Formula & Symmetry & System & Method & Result & measured \\
\hline
Zr3W3C5 & Cm & - & MACE-MPA-0 (machine-learned potential) & cell volume per atom 12.5 Å3/atom & - \\
dinickel silicide & Fm$\bar{3}$m, cubic & - & DFT (LDA) & cell volume per atom 11.7 Å3/atom & Ni2Si (P63/mmc): volume = 10.22 Å³/atom (diffraction) \\
Ta3Te5Se & Cm & - & PET-OMat-S (machine-learned potential) & Hill shear modulus 41.26 GPa; isotropic Young's modulus in the Voigt–Reuss–Hill (VRH) scheme 96.74 GPa; Poisson's ratio (Voigt–Reuss–Hill average) 0.172; longitudinal wave velocity of the polycrystalline aggregate 3.388 km/s; aggregate shear-wave velocity V$_S$ 2.131 km/s; θ$_D$^el 237.0 K & - \\
WMoSe$_3$Te & - & 2D form, uniaxial strain of +0.75% parallel to the shortest primitive vector & Stillinger-Weber (force field) & total energy per atom referenced to zero strain 0.600 meV per atom; uniaxial stress as force per unit width (positive for tension) 0.784 N/m & - \\